orthorhombic TaNiGa (No. 63) by PBEsol → cell volume per atom 14.0 A^3/atom
trigonal Ni2In (No. 164) by mBEEF → cell volume per atom 13.4 A^3/atom; vs experiment: Ni2In (P63/mmc): volume 13.56 Å³/atom (diffraction)
tetragonal LiTiZr2O6 (No. 87) by r2SCAN → cell volume per atom 10.1 A^3/atom
cubic Cs2NaSbBr6 (No. 225) by PBEsol → cell volume per atom 35.8 A^3/atom
cubic Ti3PbO (No. 221) by AM05 → cell volume per atom 14.8 A^3/atom
hexagonal CoGe (No. 191) by r2SCAN → cell volume per atom 13.5 A^3/atom
orthorhombic YScInN3 (No. 44), +0.75% [001] uniaxial strain by PET-OMat-S (machine-learned potential) → cell volume per atom 13.2 A^3/atom
orthorhombic Co2PtSiGe (No. 38) by PBEsol → cell volume per atom 13.8 A^3/atom
tetragonal Fe4N3 (No. 139), without spin polarization by PBEsol → cell volume per atom 8.1 A^3/atom
CrNbF6 (P4/mmm), no spin by PBEsol → cell volume per atom 15.1 A^3/atom; vs experiment: CrNbF6 (I4/mmm): volume 16.22 Å³/atom (293 K, diffraction)
orthorhombic Nb3B4 (No. 71) by optB86b-vdW → cell volume per atom 10.5 A^3/atom; vs experiment: volume 10.97 Å³/atom (diffraction)
trigonal InGaP2 (No. 156), +3% isotropic strain within the (0001) plane by GFN1-xTB (tight binding) → cell volume per atom 25.2 A^3/atom